mBEEF run on CeRh2Sn2 (P4/nmm), (100) surface, 4.4 Å film finished: net magnetic moment = 0.12 μB/atom
HSE run on plutonium monosilicide (PuSi) (Pnma, no. 62) finished: net magnetic moment = 2.94 μB/atom; vs experimental value: saturation moment per atom = 0.165 μB (saturation magnetisation)
r2SCAN+rVV10 run on Sr2MnO3Cl (P4/nmm, no. 129), (100) facet, slab thickness = 9.6 Å finished: net magnetic moment = 0.57 μB/atom
mBEEF run on PrMn2Ge2 (I4/mmm, no. 139) finished: net magnetic moment = 1.75 μB/atom; vs experimental value: saturation moment per atom = 1.18 μB (single crystal, 0 K, magnetization)
r2SCAN+rVV10 run on Mn3Ni2 (P4/mmm, no. 123) finished: net magnetic moment = 2.64 μB/atom
LDA run on Mo2Ru3Ni (P-6m2, no. 187) finished: net magnetic moment = 0.00 μB/atom
HSEsol run on ordered CoGa0.8Al0.2 (P4/mmm, no. 123), (110) facet, slab thickness = 4.0 Å finished: net magnetic moment = 0.83 μB/atom
GGA-PBEsol run on Zr2FeIn (P4/mmm, no. 123), (110) facet, slab thickness = 4.4 Å (remark: doubtful) finished: net magnetic moment = 0.00 μB/atom
r2SCAN+rVV10 run on TiMnIrZn (F-43m, no. 216), (110) facet, slab thickness = 6.3 Å (remark: doubtful) finished: net magnetic moment = 0.74 μB/atom
r2SCAN+rVV10 run on In2CrTeO8 (Cmmm, no. 65), (010) facet, slab thickness = 6.9 Å finished: net magnetic moment = 0.17 μB/atom
HSE run on Nb2MoCo (Fm-3m), (110) surface, 6.6 Å film finished: net magnetic moment = 0.35 μB/atom
HSE run on CrCl2I (Cmcm, no. 63) (remark: not the ground state) finished: net magnetic moment = 0.75 μB/atom
r²SCAN run on Hf5Fe4Cu (P4/mmm, no. 123), (110) facet, slab thickness = 8.7 Å finished: net magnetic moment = 0.29 μB/atom
HSEsol run on Hf3Mn2Pd (P4/mmm), (110) surface, 9.0 Å film (remark: doubtful: the cells may differ in a second way, such as a distortion that only some of them made, so their differences needn't come from the stated change) finished: net magnetic moment = 0.94 μB/atom
r2SCAN+D3(BJ)-ATM run on CaIrO4 (P21/c, no. 14), (010) facet, slab thickness = 10.3 Å finished: net magnetic moment = 0.32 μB/atom
r²SCAN run on Fe3Pt6Mn2Ni (C2/m, no. 12) (remark: not the ground state) finished: net magnetic moment = 1.81 μB/atom
HSE run on Fe6PdPt3Ni4 (P1, no. 1) (remark: doubtful: the cells may be in different spin or electronic states, so their differences needn't come from the stated change) finished: net magnetic moment = 1.70 μB/atom
r2SCAN+rVV10 run on TaRuFeAl (F-43m), (110) surface, 8.5 Å film finished: net magnetic moment = 0.19 μB/atom
r2SCAN+D3(BJ) run on YVGe (P4/nmm, no. 129) finished: net magnetic moment = 0.20 μB/atom
GGA-PBEsol run on cobalt monoxide (CoO) (P63mc, no. 186), (10-10) facet, slab thickness = 7.0 Å (remark: not the ground state) finished: net magnetic moment = 1.18 μB/atom
vdW-DF run on CoPt3 (Pmmm, no. 47), (110) facet, slab thickness = 4.4 Å finished: net magnetic moment = 0.75 μB/atom
HSE run on Ni2MnFe (P4/mmm, no. 123) finished: net magnetic moment = 1.98 μB/atom
HSE run on IrCo2Pt (R-3m, no. 166), (11-20) facet, slab thickness = 6.6 Å finished: net magnetic moment = 1.31 μB/atom
PBEsol+SOC run on PtNi3 (I4/mmm, no. 139), (100) facet, slab thickness = 3.6 Å finished: net magnetic moment = 0.63 μB/atom
vdW-DF-C09 run on K2MnCl4Br2 (I4/mmm, no. 139), (101) facet, slab thickness = 22.6 Å finished: net magnetic moment = 0.33 μB/atom
HSE run on Pt7Ni2, (11-20) film, about 7 Å thick ({211} on the underlying cubic axes) finished: net magnetic moment = 0.52 μB/atom
rev-vdW-DF2 run on Co3PtNi2, (001) film, about 10 Å thick, with Ru for the outermost Co finished: net magnetic moment = 1.04 μB/atom
r²SCAN run on Fe3CoNi (P4mm, no. 99), (110) facet, slab thickness = 6.9 Å finished: net magnetic moment = 2.22 μB/atom
BEEF-vdW run on TiVCoAl, slab model of the (110) surface, ~8 Å thick, outermost Al replaced by Ga finished: net magnetic moment = 0.70 μB/atom
GGA-PBEsol run on LiNd2O3H (Immm), (010) surface, 7.3 Å film finished: net magnetic moment = 0.86 μB/atom
GGA-PBEsol run on FeAuZn (P4/nmm, no. 129), (110) facet, slab thickness = 8.3 Å finished: net magnetic moment = 0.74 μB/atom
LDA run on LiVTiSe4 (Cm), (010) surface, 3.5 Å film finished: net magnetic moment = 0.29 μB/atom